Simulation summary

HfTiO₄ (hafnium titanate) (I4̄m2, no. 119), biaxially strained by +0.8% in the (001) plane by DFT-LDA (remark: without LO-TO splitting) => highest-frequency Γ mode without LO–TO splitting 684 cm-1
BN (boron nitride) (P6̄m2, no. 187), [112̄0] axis strained uniaxially by +0.5% by DFT-LDA (remark: without LO-TO splitting) => highest-frequency Γ mode without LO–TO splitting 1416 cm-1; vs measured: unstrained BN (hexagonal layered (h-BN), P63/mmc): highest zone-centre phonon 1365 cm⁻¹ (powder, Raman spectroscopy)
MgGeN₂ (magnesium germanium nitride) (P3m1, no. 156) by PET-OMat-S (machine-learned potential) (remark: without LO-TO splitting) => highest-frequency Γ mode without LO–TO splitting 787 cm-1
diamond cubic Si (Fd-3m) by revTPSS (remark: without LO-TO splitting) => highest-frequency Γ mode without LO–TO splitting 510 cm-1; vs measured: highest zone-centre phonon 520.9 cm⁻¹ (Raman)
orthorhombic barium iodide, biaxially strained by +4.5% in the (001) plane by GGA-PBEsol (remark: without LO-TO splitting) => highest-frequency Γ mode without LO–TO splitting 118 cm-1
CuTa (Cmcm) by PET-MAD-S 1.6 (machine-learned potential) (remark: doubtful: it relaxed to a cell whose proportions differ from the given one's by over 8%; without LO-TO splitting) => highest-frequency Γ mode without LO–TO splitting 279 cm-1
GaAlN₂ (P3m1, no. 156), biaxially strained by +1.6% in the (0001) plane by GGA-PBEsol (remark: without LO-TO splitting) => highest-frequency Γ mode without LO–TO splitting 752 cm-1
CdSiN₂ (R3m, no. 160), biaxially strained by +1% in the (0001) plane by PET-MAD-S 1.6 (machine-learned potential) (remark: without LO-TO splitting) => highest-frequency Γ mode without LO–TO splitting 1061 cm-1
K₂ClF (P4/mmm, no. 123) by GGA-PBE (remark: without LO-TO splitting) => highest-frequency Γ mode without LO–TO splitting 205 cm-1
Y₂GeHfO₇ (Cm, no. 8) by MACE-MPA-0 (machine-learned potential) (remark: without LO-TO splitting) => highest-frequency Γ mode without LO–TO splitting 816 cm-1
PbGe3 (P63mc) by PET-OMat-S (machine-learned potential) (remark: without LO-TO splitting) => highest-frequency Γ mode without LO–TO splitting 239 cm-1
CdF2, sheet by GGA-PBEsol (remark: without LO-TO splitting) => highest-frequency Γ mode without LO–TO splitting 316 cm-1
YAgOS (I4̄m2, no. 119), under 4 GPa by GGA-PBE (remark: without LO-TO splitting) => highest-frequency Γ mode without LO–TO splitting 401 cm-1
Mg₂SO (P4/mmm, no. 123) by GGA-PBEsol (remark: without LO-TO splitting) => highest-frequency Γ mode without LO–TO splitting 483 cm-1
NbS₂ (niobium disulfide), 2D sheet by PET-MAD-S 1.6 (machine-learned potential) (remark: without LO-TO splitting) => highest-frequency Γ mode without LO–TO splitting 409 cm-1
Pd₃Au (Pm3̄m, no. 221), constrained to the Cu₃Au lattice by EAM (force field) (remark: without LO-TO splitting) => highest-frequency Γ mode without LO–TO splitting 261 cm-1